compound; space group; case; method; remark; result; observed
Hf₃ZrN₂; No. 38; -2% (001) biaxial strain; DFT-PBE; -; "density of electronic states g(E) within roughly 0.2 eV on either side of the Fermi level 0.435 states/eV per atom; avg. in-plane stress (+ = tension) -8.973 GPa"; -
AuAg₉InBi; No. 6; -; DFT-PBE; -; density of electronic states g(E) within roughly 0.4 eV on either side of the Fermi level 0.277 states/eV per atom; -
CuGe₂SnO₅; No. 156; -; DFT (LDA); -; theoretical E_g 0.00 eV; -
Zr3GeO8; Cmmm; -; DFT-PBE; -; mean atomic volume 12.2 Å³/atom; Zr3GeO8 (I-42m): volume = 10.91 Å³/atom (diffraction)
wurtzite GaP; No. 186; -1.5% (0001) biaxial strain; AM05; -; electron effective mass m* 0.32 m0; unstrained GaP (zincblende, F-43m): electron mass = 0.35 m_e
Hf₂CoNiSi₂; No. 160; -; revTPSS; -; magnetic moment 0.15 Bohr magnetons per atom; -
1T-CrS₂; -; +1.6% (0001) biaxial strain; rev-vdW-DF2; -; mean atomic volume 17.1 Å³/atom; -
CuAu-ordered InGaP₂; No. 115; -; revTPSS; -; m_h* (harmonic average over directions) 0.170 m0; -
Pt₄S₃Se₃Te₂; No. 6; -; DFT (LDA); -; mean atomic volume 20.3 Å³/atom; -
4H-SiC; P63mc; -1.5% biaxial strain in the (0001) plane; DFT-PBE; -; "a 3.047 angstrom; lattice parameter c 10.16 angstrom; ρ 3.260 g/cm3; average nearest-neighbor distance 1.873 angstrom; distance from silicon to the closest atom in its first coordination shell 1.872 angstrom; maximum first-shell bond length around silicon 1.900 angstrom"; unstrained SiC (4H, P63mc): a = 3.08 Å (may contain about 1 at% Al, X-ray diffraction), density = 3.22 g/cm³ (298 K, from lattice parameters)
Rb₂Sn₂H₅Br; No. 123; -; DFT-PBE; -; theoretical E_g 0.00 eV; -
C15b HfNi₅; -; -; SCAN; -; density of electronic states g(E) within roughly 0.2 eV on either side of the Fermi level 0.655 states/eV per atom; -
InAl₂N₃; No. 36; -; DFT-r2SCAN; -; theoretical E_g 1.98 eV; -
PdS; No. 131; -; DFT-PBE; -; softest optical mode frequency at q = 0 (negative if unstable) 108.8 cm-1; -
NaLaTi₂O₆; No. 123; -; DFT-PBEsol; -; E_f -3.13 eV per atom; -
Hf; No. 225; -; rev-vdW-DF2; -; "C44 68.87 GPa; Poisson's ratio ν_H in the Hill approximation 0.299; polycrystalline P-wave velocity 3.555 km s⁻¹; isotropic aggregate V_S 1.903 km s⁻¹; elastic-constant Debye temperature T_D 225.2 K"; "Hf (P63/mmc): Poisson's ratio = 0.26 (293 K), longitudinal speed of sound = 3840 m/s (polycrystal); Hf (hcp, P63/mmc): transverse speed of sound = 2000 m/s; Hf (phase not stated): Debye temperature = 252 K (low temperature limit)"
ZrTiV₄Si₁₂; No. 3; strained +1.5% in shear between [100] and [010]; DFT-r2SCAN; -; "density of electronic states g(E) within roughly 0.4 eV on either side of the Fermi level 0.335 states/eV per atom; strain energy 1.170 meV per atom; shear stress 1.874 GPa"; -
Zr₄Al₂CN; No. 149; -; DFT-PBEsol; -; E_f -0.99 eV per atom; -
Ti₄AlN₃ MAX phase; -; -1% (0001) biaxial strain; PET-MAD-S 1.6 (machine-learned potential); -; "strain energy 2.789 meV per atom; avg. in-plane stress (+ = tension) -4.018 GPa"; -
HfZr₂Al₂N₅; No. 166; -; DFT-PBEsol; -; density of electronic states g(E) within roughly 0.2 eV on either side of the Fermi level 0.230 states/eV per atom; -
SiGe; No. 194; -; WC; -; density of electronic states g(E) within roughly 0.2 eV on either side of the Fermi level 0.364 states/eV per atom; -
NiAg₂; No. 139; -; DFT (LDA); -; mean atomic volume 14.1 Å³/atom; -
HfMoN₂; No. 187; -; PET-OMAD-S (machine-learned potential); -; softest optical mode frequency at q = 0 (negative if unstable) 124.5 cm-1; -
AlBN2; Pmmn; -; rev-vdW-DF2; -; "a 2.768 angstrom; b-axis length 5.425 angstrom; lattice parameter c 5.052 angstrom; ρ 2.880 g/cm3; average nearest-neighbor distance 1.556 angstrom"; -
B20 CoGe; No. 198; at 8 GPa; DFT (LDA); -; softest optical mode frequency at q = 0 (negative if unstable) 154.7 cm-1; -
In₂PAs; No. 166; -; GFN1-xTB (tight binding); without LO-TO splitting; maximum zone-center phonon frequency (no LO-TO splitting) 283 cm-1; -
CaCu5-type NdPt₅; -; uniaxial [0001] strain of +2%; DFT-PBE; -; mean atomic volume 18.9 Å³/atom; unstrained NdPt5 (P6/mmm): volume = 18.12 Å³/atom (diffraction)
spinel LiTi₂O₄; No. 227; +0.75% (001) biaxial strain; RPBE; -; "density of electronic states g(E) within roughly 0.4 eV on either side of the Fermi level 0.371 states/eV per atom; strain energy 0.744 meV per atom; avg. in-plane stress (+ = tension) 1.318 GPa"; -
TiTaCo₆; No. 123; uniaxial [100] strain of -3%; DFT-PBEsol; -; theoretical E_g 0.00 eV; -
SnSi₄C₅; No. 160; +2.4% (10-10) biaxial strain; PET-OMAD-S (machine-learned potential); -; "strain energy 18.16 meV per atom; avg. in-plane stress (+ = tension) 10.26 GPa"; -
Ba₂FeTaO₆; No. 123; -; DFT-r2SCAN; doubtful: it includes the strain energy of another functional's geometry; E_f -2.85 eV per atom; -
AuCuSn₂; No. 44; (010)-plane biaxial strain: +2%, cell clamped out of plane; DFT-PBEsol; -; "average nearest-neighbor distance 2.668 angstrom; distance from gold to the closest atom in its first coordination shell 2.627 angstrom; maximum first-shell bond length around gold 2.962 angstrom"; -